Compound, Space group, System, Theory, Remark, Result, lab value
HfSiO4, I41/amd, +0.75% uniaxial strain along [110], DFT (r2SCAN), -, mean transverse strain -0.269 %, -
SrMg4O5, C2/m, -, DFT-PBEsol, -, mean electron mass 0.34 m_e, -
Ge, P43212, +1.5% biaxial strain in the (100) plane, Tersoff (force field), -, "energy relative to the unstrained cell 1.906 meV/atom; mean in-plane stress, positive in tension 0.940 GPa", -
Li3SbSe4, "I4/mmm, #139", -, mBEEF, -, energy of formation -0.7 eV/atom, -
Ba2PbS3, "P-3m1, #164", -, hybrid DFT (HSE06), -, computed band gap 2.8 eV, -
CsCl-type PdCu, -, -, AM05, "doubtful: the average over energy may be far from the value at the Fermi level itself, and can even change the other way", density of states within about 0.2 eV of the Fermi level 0.976 states/eV per atom, -
brownmillerite Sr2In2O5, Ima2, +0.8% biaxial strain in the (100) plane, DFT (r2SCAN), -, volume 16 Å³/atom, unstrained Sr2In2O5 (Ima2): volume 15.46 Å³/atom (diffraction)
La2Pd3CuAl4, "P-4m2, #115", -, LDA (VWN), doubtful, density of states within about 0.2 eV of the Fermi level 0.733 states/eV per atom, -
SbAlI6, "C2/m, #12", -, HSE06+D3, -, mean electron mass 1.22 m_e, -
bcc tungsten, -, -, DFT (r2SCAN), -, density 19.18 g/cm³; mean distance to the nearest neighbour 2.744 Å; lattice constant a 3.169 Å; mean distance from the W site to its 8 nearest neighbours 2.744 Å, "density 19.2 g/cm³ (fibre), a = 3.16 Å (powder, Debye-Scherrer X-ray diffraction)"
MnFe2B4, "Immm, #71", -, MACE-MPA-0 (machine-learned potential), -, bulk modulus 251 GPa, -
BiCrBr6, C2, -, DD-RSH-CAM, -, computed band gap 3.5 eV, -
SnW2S8, "P-3m1, #164", -, MS1, doubtful: it includes the strain energy of another functional's geometry, energy of formation 0.0 eV/atom, -
SrAuO2, "C2/m, #12", -0.5% uniaxial strain along [010], hybrid DFT (HSE06), "doubtful: the k-points may have missed a band edge, or a crossing of bands", computed band gap 3.1 eV, -
KBiSTe, "R3m, #160", -, WC, -, volume 31 Å³/atom, -
MnCu3Te4, P-43m, -, DFT (LDA), without LO-TO splitting, top optical phonon 242 cm-1, -
C2H9N4O4P, "Cc, #9", -, RS-DDH, -, computed smallest direct gap 8.633 eV, -
GaBAs2, Pmc21, -, DFT (r2SCAN), -, energy of formation -0.1 eV/atom, -
rhombohedral perovskite lanthanum aluminum oxide, -, +3.6% shear strain between [1-100] and [11-20], HSE06+BSE, -, refractive index at 589 nm with excitons 2.146, "unstrained LaAlO3 (R-3c): refractive index 2 (single crystal, at 611 nm)"
Mn8Ga, "I4/mmm, #139", -, DFT (r2SCAN), -, computed band gap 0.0 eV, -
MgMnIn4Se8, R3m, -, HSE12s, not the ground state, net moment 0.4 μB/atom, -
SbSeO, I4/mmm, on the lattice of SbSO, SCAN, -, computed band gap 0.0 eV, -
PdSnF6, R-3m, -, DFT-PBEsol, -, density 5.468 g/cm³; mean distance to the nearest neighbour 2.010 Å; lattice constant a 7.191 Å; lattice constant c 6.899 Å; mean distance from the Sn site to its 12 nearest neighbours 2.678 Å, -
BaZrTi2O7, C2, -, mBJ, doubtful, hole mass (harmonic mean over directions) 4.463 m_e, -
Hf2PtNiSi2, "R3m, #160", -, WC, -, mean electron mass 1.15 m_e, -
Bi3As5Te6, "Pm, #6", +2% biaxial strain in the (001) plane, N12, -, volume 30 Å³/atom, -
VHg, "R-3m, #166", -, DFT (r2SCAN), not the ground state; doubtful: it relaxed to a cell whose proportions differ from the given one's by over 8%, net moment 1.3 μB/atom, -
gallium(II) sulfide, "R-3m, #166", -2% biaxial strain in the (10-10) plane, vdW-DF, -, hole mass (harmonic mean over directions) 0.448 m_e, -
L12 FePd3, "Pm-3m, #221", "-2.4% uniaxial strain along [110], other dimensions held", hybrid DFT (HSE06), -, "density of states within about 0.2 eV of the Fermi level 0.320 states/eV per atom; spin polarisation near the Fermi level -51.57 %; largest spin moment on one atom 3.835 μB; energy relative to the unstrained cell 7.901 meV/atom; uniaxial stress, positive in tension -7.768 GPa", "unstrained FePd3 (ordered AuCu3 type, Pm-3m): ordered moment 2.73 μB (for Fe)"
Ti2Ni4ZnAl, "P-3m1, #164", -, hybrid DFT (HSE06), -, energy of formation -0.4 eV/atom, -
BaBi, P-6m2, -, DFT (r2SCAN), -, energy of formation -1.1 eV/atom, -
WAg2Ni2, "C2/m, #12", -3% biaxial strain in the (001) plane, DFT (r2SCAN), -, computed band gap 0.0 eV, -